Cu2N2IBr in Pmn21; PBEsol, harmonic; PBEsol frequency of the lowest zone-center optical mode (imaginary given as negative): 17 cm-1; PBEsol wavenumber of the highest mode at q = 0 with no LO-TO correction: 2147 cm-1; lowest cell-doubling zone-boundary phonon frequency from PBEsol (imaginary frequencies given as negative): 10 cm-1; PBEsol frequency of the most unstable phonon mode (negative, or 0 if no mode is unstable): 0 cm-1; maximum phonon frequency (PBEsol): 2152 cm-1; centroid of the PBEsol phonon density of states: 267 cm-1
Al2B2P2O11 in No. 5; PBEsol, harmonic; PBEsol frequency of the lowest zone-center optical mode (imaginary given as negative): 37 cm-1; PBEsol wavenumber of the highest mode at q = 0 with no LO-TO correction: 1505 cm-1; lowest cell-doubling zone-boundary phonon frequency from PBEsol (imaginary frequencies given as negative): 13 cm-1; PBEsol frequency of the most unstable phonon mode (negative, or 0 if no mode is unstable): 0 cm-1; maximum phonon frequency (PBEsol): 1530 cm-1; centroid of the PBEsol phonon density of states: 577 cm-1
NaInF4 in I41/amd; PBEsol, harmonic; PBEsol frequency of the lowest zone-center optical mode (imaginary given as negative): -47 cm-1; PBEsol wavenumber of the highest mode at q = 0 with no LO-TO correction: 461 cm-1; lowest cell-doubling zone-boundary phonon frequency from PBEsol (imaginary frequencies given as negative): 45 cm-1; PBEsol frequency of the most unstable phonon mode (negative, or 0 if no mode is unstable): -47 cm-1; maximum phonon frequency (PBEsol): 461 cm-1
stannite Cu2CdSiTe4 in I-42m, element: Cu; PBEsol, harmonic; PBEsol frequency of the lowest zone-center optical mode (imaginary given as negative): 42 cm-1; PBEsol wavenumber of the highest mode at q = 0 with no LO-TO correction: 349 cm-1; lowest cell-doubling zone-boundary phonon frequency from PBEsol (imaginary frequencies given as negative): 35 cm-1; PBEsol frequency of the most unstable phonon mode (negative, or 0 if no mode is unstable): 0 cm-1; maximum phonon frequency (PBEsol): 355 cm-1; centroid of the PBEsol phonon density of states: 140 cm-1
NiTeSe in C2/m; PBEsol, harmonic; PBEsol frequency of the lowest zone-center optical mode (imaginary given as negative): 72 cm-1; PBEsol wavenumber of the highest mode at q = 0 with no LO-TO correction: 247 cm-1; lowest cell-doubling zone-boundary phonon frequency from PBEsol (imaginary frequencies given as negative): 35 cm-1; PBEsol frequency of the most unstable phonon mode (negative, or 0 if no mode is unstable): 0 cm-1; maximum phonon frequency (PBEsol): 250 cm-1; centroid of the PBEsol phonon density of states: 150 cm-1
CsSrBr3 in No. 63, element: Cs; PBEsol, harmonic; PBEsol frequency of the lowest zone-center optical mode (imaginary given as negative): 30 cm-1; PBEsol wavenumber of the highest mode at q = 0 with no LO-TO correction: 156 cm-1; lowest cell-doubling zone-boundary phonon frequency from PBEsol (imaginary frequencies given as negative): 17 cm-1; PBEsol frequency of the most unstable phonon mode (negative, or 0 if no mode is unstable): 0 cm-1; maximum phonon frequency (PBEsol): 185 cm-1; centroid of the PBEsol phonon density of states: 79 cm-1
LiDyS2 in P63mc; PBEsol, harmonic; PBEsol frequency of the lowest zone-center optical mode (imaginary given as negative): 25 cm-1; PBEsol wavenumber of the highest mode at q = 0 with no LO-TO correction: 383 cm-1; lowest cell-doubling zone-boundary phonon frequency from PBEsol (imaginary frequencies given as negative): 18 cm-1; PBEsol frequency of the most unstable phonon mode (negative, or 0 if no mode is unstable): 0 cm-1; maximum phonon frequency (PBEsol): 383 cm-1; centroid of the PBEsol phonon density of states: 194 cm-1
Zr2Cu6P5 in No. 166; PBEsol, harmonic; PBEsol frequency of the lowest zone-center optical mode (imaginary given as negative): 46 cm-1; PBEsol wavenumber of the highest mode at q = 0 with no LO-TO correction: 346 cm-1; lowest cell-doubling zone-boundary phonon frequency from PBEsol (imaginary frequencies given as negative): 28 cm-1; PBEsol frequency of the most unstable phonon mode (negative, or 0 if no mode is unstable): 0 cm-1; maximum phonon frequency (PBEsol): 381 cm-1; centroid of the PBEsol phonon density of states: 212 cm-1
KCu4As2 in R-3m, element: Cu; PBEsol, harmonic; PBEsol frequency of the lowest zone-center optical mode (imaginary given as negative): 59 cm-1; PBEsol wavenumber of the highest mode at q = 0 with no LO-TO correction: 232 cm-1; lowest cell-doubling zone-boundary phonon frequency from PBEsol (imaginary frequencies given as negative): -33 cm-1; PBEsol frequency of the most unstable phonon mode (negative, or 0 if no mode is unstable): -33 cm-1; maximum phonon frequency (PBEsol): 243 cm-1
CaMg(CO3)2 in R32; PBEsol, harmonic; PBEsol frequency of the lowest zone-center optical mode (imaginary given as negative): 102 cm-1; PBEsol wavenumber of the highest mode at q = 0 with no LO-TO correction: 1447 cm-1; lowest cell-doubling zone-boundary phonon frequency from PBEsol (imaginary frequencies given as negative): -14 cm-1; PBEsol frequency of the most unstable phonon mode (negative, or 0 if no mode is unstable): -30 cm-1; maximum phonon frequency (PBEsol): 1560 cm-1 [experiment: CaMg(CO3)2 (R-3): highest zone-centre phonon 1441 cm⁻¹ (295 K, Raman)]
ScBeGa in No. 194; PBEsol, harmonic; PBEsol frequency of the lowest zone-center optical mode (imaginary given as negative): -225 cm-1; PBEsol wavenumber of the highest mode at q = 0 with no LO-TO correction: 491 cm-1; lowest cell-doubling zone-boundary phonon frequency from PBEsol (imaginary frequencies given as negative): -48 cm-1; PBEsol frequency of the most unstable phonon mode (negative, or 0 if no mode is unstable): -225 cm-1; maximum phonon frequency (PBEsol): 520 cm-1
MgAl2S4 in No. 7; PBEsol, harmonic; PBEsol frequency of the lowest zone-center optical mode (imaginary given as negative): 85 cm-1; PBEsol wavenumber of the highest mode at q = 0 with no LO-TO correction: 469 cm-1; lowest cell-doubling zone-boundary phonon frequency from PBEsol (imaginary frequencies given as negative): 57 cm-1; PBEsol frequency of the most unstable phonon mode (negative, or 0 if no mode is unstable): 0 cm-1; maximum phonon frequency (PBEsol): 505 cm-1; centroid of the PBEsol phonon density of states: 268 cm-1
MgV2O6 in No. 139; PBEsol, harmonic; PBEsol frequency of the lowest zone-center optical mode (imaginary given as negative): 2 cm-1; PBEsol wavenumber of the highest mode at q = 0 with no LO-TO correction: 1025 cm-1; lowest cell-doubling zone-boundary phonon frequency from PBEsol (imaginary frequencies given as negative): -6 cm-1; maximum phonon frequency (PBEsol): 1036 cm-1 [experiment: MgV2O6 (monoclinic brannerite-type, C2/m): highest zone-centre phonon 922 cm⁻¹ (powder, 300 K, Raman)]
Fe4NiAl8 in I4/mmm; PBEsol, harmonic; PBEsol frequency of the lowest zone-center optical mode (imaginary given as negative): 94 cm-1; PBEsol wavenumber of the highest mode at q = 0 with no LO-TO correction: 463 cm-1; lowest cell-doubling zone-boundary phonon frequency from PBEsol (imaginary frequencies given as negative): 47 cm-1; PBEsol frequency of the most unstable phonon mode (negative, or 0 if no mode is unstable): 0 cm-1; maximum phonon frequency (PBEsol): 463 cm-1; centroid of the PBEsol phonon density of states: 281 cm-1
UAsN in No. 129; PBEsol, harmonic; PBEsol frequency of the lowest zone-center optical mode (imaginary given as negative): 82 cm-1; PBEsol wavenumber of the highest mode at q = 0 with no LO-TO correction: 491 cm-1; lowest cell-doubling zone-boundary phonon frequency from PBEsol (imaginary frequencies given as negative): 44 cm-1; PBEsol frequency of the most unstable phonon mode (negative, or 0 if no mode is unstable): 0 cm-1; maximum phonon frequency (PBEsol): 553 cm-1; centroid of the PBEsol phonon density of states: 225 cm-1
K2LaNbO5 in No. 129; PBEsol, harmonic; PBEsol frequency of the lowest zone-center optical mode (imaginary given as negative): 35 cm-1; PBEsol wavenumber of the highest mode at q = 0 with no LO-TO correction: 763 cm-1; lowest cell-doubling zone-boundary phonon frequency from PBEsol (imaginary frequencies given as negative): -59 cm-1; PBEsol frequency of the most unstable phonon mode (negative, or 0 if no mode is unstable): -59 cm-1; maximum phonon frequency (PBEsol): 792 cm-1
RbAgSe in No. 129, element: Ag; PBEsol, harmonic; PBEsol frequency of the lowest zone-center optical mode (imaginary given as negative): 33 cm-1; PBEsol wavenumber of the highest mode at q = 0 with no LO-TO correction: 137 cm-1; lowest cell-doubling zone-boundary phonon frequency from PBEsol (imaginary frequencies given as negative): 20 cm-1; PBEsol frequency of the most unstable phonon mode (negative, or 0 if no mode is unstable): 0 cm-1; maximum phonon frequency (PBEsol): 149 cm-1; centroid of the PBEsol phonon density of states: 85 cm-1
Hg3Te2I2 in No. 5; PBEsol, harmonic; PBEsol frequency of the lowest zone-center optical mode (imaginary given as negative): 19 cm-1; PBEsol wavenumber of the highest mode at q = 0 with no LO-TO correction: 179 cm-1; lowest cell-doubling zone-boundary phonon frequency from PBEsol (imaginary frequencies given as negative): 7 cm-1; PBEsol frequency of the most unstable phonon mode (negative, or 0 if no mode is unstable): 0 cm-1; maximum phonon frequency (PBEsol): 181 cm-1; centroid of the PBEsol phonon density of states: 73 cm-1
RbScInSe3 in No. 12; PBEsol, harmonic; PBEsol frequency of the lowest zone-center optical mode (imaginary given as negative): 43 cm-1; PBEsol wavenumber of the highest mode at q = 0 with no LO-TO correction: 263 cm-1; lowest cell-doubling zone-boundary phonon frequency from PBEsol (imaginary frequencies given as negative): 16 cm-1; PBEsol frequency of the most unstable phonon mode (negative, or 0 if no mode is unstable): 0 cm-1; maximum phonon frequency (PBEsol): 273 cm-1; centroid of the PBEsol phonon density of states: 127 cm-1
GdNiZnGa3 in No. 63; PBEsol, harmonic; PBEsol frequency of the lowest zone-center optical mode (imaginary given as negative): 81 cm-1; PBEsol wavenumber of the highest mode at q = 0 with no LO-TO correction: 283 cm-1; lowest cell-doubling zone-boundary phonon frequency from PBEsol (imaginary frequencies given as negative): 44 cm-1; PBEsol frequency of the most unstable phonon mode (negative, or 0 if no mode is unstable): 0 cm-1; maximum phonon frequency (PBEsol): 284 cm-1; centroid of the PBEsol phonon density of states: 147 cm-1
K2NiF4-type Rb2MgF4; PBEsol, harmonic; PBEsol frequency of the lowest zone-center optical mode (imaginary given as negative): 80 cm-1; PBEsol wavenumber of the highest mode at q = 0 with no LO-TO correction: 412 cm-1; lowest cell-doubling zone-boundary phonon frequency from PBEsol (imaginary frequencies given as negative): 33 cm-1; PBEsol frequency of the most unstable phonon mode (negative, or 0 if no mode is unstable): 0 cm-1; maximum phonon frequency (PBEsol): 494 cm-1; centroid of the PBEsol phonon density of states: 211 cm-1
TlPb2ScS4 in No. 65; PBEsol, harmonic; PBEsol frequency of the lowest zone-center optical mode (imaginary given as negative): 37 cm-1; PBEsol wavenumber of the highest mode at q = 0 with no LO-TO correction: 259 cm-1; lowest cell-doubling zone-boundary phonon frequency from PBEsol (imaginary frequencies given as negative): 17 cm-1; PBEsol frequency of the most unstable phonon mode (negative, or 0 if no mode is unstable): 0 cm-1; maximum phonon frequency (PBEsol): 292 cm-1; centroid of the PBEsol phonon density of states: 139 cm-1
BaAl2Te4 in No. 97, element: Ba; PBEsol, harmonic; PBEsol frequency of the lowest zone-center optical mode (imaginary given as negative): 27 cm-1; PBEsol wavenumber of the highest mode at q = 0 with no LO-TO correction: 343 cm-1; lowest cell-doubling zone-boundary phonon frequency from PBEsol (imaginary frequencies given as negative): 33 cm-1; PBEsol frequency of the most unstable phonon mode (negative, or 0 if no mode is unstable): 0 cm-1; maximum phonon frequency (PBEsol): 357 cm-1; centroid of the PBEsol phonon density of states: 141 cm-1
ScCoGeH2 in P-6m2; PBEsol, harmonic; PBEsol frequency of the lowest zone-center optical mode (imaginary given as negative): -304 cm-1; PBEsol wavenumber of the highest mode at q = 0 with no LO-TO correction: 1999 cm-1; lowest cell-doubling zone-boundary phonon frequency from PBEsol (imaginary frequencies given as negative): -310 cm-1; PBEsol frequency of the most unstable phonon mode (negative, or 0 if no mode is unstable): -310 cm-1; maximum phonon frequency (PBEsol): 1999 cm-1
LiLuO2 in No. 62, element: Lu; PBEsol, harmonic; PBEsol frequency of the lowest zone-center optical mode (imaginary given as negative): 54 cm-1; PBEsol wavenumber of the highest mode at q = 0 with no LO-TO correction: 678 cm-1; lowest cell-doubling zone-boundary phonon frequency from PBEsol (imaginary frequencies given as negative): 36 cm-1; PBEsol frequency of the most unstable phonon mode (negative, or 0 if no mode is unstable): 0 cm-1; maximum phonon frequency (PBEsol): 697 cm-1; centroid of the PBEsol phonon density of states: 337 cm-1
LiBF4 in I-42m; PBEsol, harmonic; PBEsol frequency of the lowest zone-center optical mode (imaginary given as negative): 132 cm-1; PBEsol wavenumber of the highest mode at q = 0 with no LO-TO correction: 1029 cm-1; lowest cell-doubling zone-boundary phonon frequency from PBEsol (imaginary frequencies given as negative): 40 cm-1; maximum phonon frequency (PBEsol): 1146 cm-1
Cs2Li2Al3Cl13 in No. 1; PBEsol, harmonic; PBEsol frequency of the lowest zone-center optical mode (imaginary given as negative): 25 cm-1; PBEsol wavenumber of the highest mode at q = 0 with no LO-TO correction: 515 cm-1; lowest cell-doubling zone-boundary phonon frequency from PBEsol (imaginary frequencies given as negative): 18 cm-1; PBEsol frequency of the most unstable phonon mode (negative, or 0 if no mode is unstable): 0 cm-1; maximum phonon frequency (PBEsol): 530 cm-1; centroid of the PBEsol phonon density of states: 180 cm-1
Pb(OH)2 in No. 43; PBEsol, harmonic; PBEsol frequency of the lowest zone-center optical mode (imaginary given as negative): 53 cm-1; PBEsol wavenumber of the highest mode at q = 0 with no LO-TO correction: 3224 cm-1; lowest cell-doubling zone-boundary phonon frequency from PBEsol (imaginary frequencies given as negative): 21 cm-1; maximum phonon frequency (PBEsol): 3245 cm-1; centroid of the PBEsol phonon density of states: 773 cm-1; ratio of upper to lower edge frequency of the lowest phonon band gap (PBEsol, 1 if no gap): 1.28
ordered ScGa0.5Al0.5 in No. 63; PBEsol, harmonic; PBEsol frequency of the lowest zone-center optical mode (imaginary given as negative): 108 cm-1; PBEsol wavenumber of the highest mode at q = 0 with no LO-TO correction: 407 cm-1; lowest cell-doubling zone-boundary phonon frequency from PBEsol (imaginary frequencies given as negative): 60 cm-1; PBEsol frequency of the most unstable phonon mode (negative, or 0 if no mode is unstable): 0 cm-1; maximum phonon frequency (PBEsol): 407 cm-1; centroid of the PBEsol phonon density of states: 185 cm-1
KZnAs in No. 194, element: K; PBEsol, harmonic; PBEsol frequency of the lowest zone-center optical mode (imaginary given as negative): 46 cm-1; PBEsol wavenumber of the highest mode at q = 0 with no LO-TO correction: 242 cm-1; lowest cell-doubling zone-boundary phonon frequency from PBEsol (imaginary frequencies given as negative): 31 cm-1; PBEsol frequency of the most unstable phonon mode (negative, or 0 if no mode is unstable): 0 cm-1; maximum phonon frequency (PBEsol): 263 cm-1; centroid of the PBEsol phonon density of states: 132 cm-1
CsLi2TaS4 in No. 121, element: Li; PBEsol, harmonic; PBEsol frequency of the lowest zone-center optical mode (imaginary given as negative): 55 cm-1; PBEsol wavenumber of the highest mode at q = 0 with no LO-TO correction: 428 cm-1; lowest cell-doubling zone-boundary phonon frequency from PBEsol (imaginary frequencies given as negative): 27 cm-1; PBEsol frequency of the most unstable phonon mode (negative, or 0 if no mode is unstable): 0 cm-1; maximum phonon frequency (PBEsol): 438 cm-1; centroid of the PBEsol phonon density of states: 190 cm-1
CsKTe3 in No. 36; PBEsol, harmonic; PBEsol frequency of the lowest zone-center optical mode (imaginary given as negative): 32 cm-1; PBEsol wavenumber of the highest mode at q = 0 with no LO-TO correction: 145 cm-1; lowest cell-doubling zone-boundary phonon frequency from PBEsol (imaginary frequencies given as negative): 22 cm-1; PBEsol frequency of the most unstable phonon mode (negative, or 0 if no mode is unstable): 0 cm-1; maximum phonon frequency (PBEsol): 148 cm-1; centroid of the PBEsol phonon density of states: 74 cm-1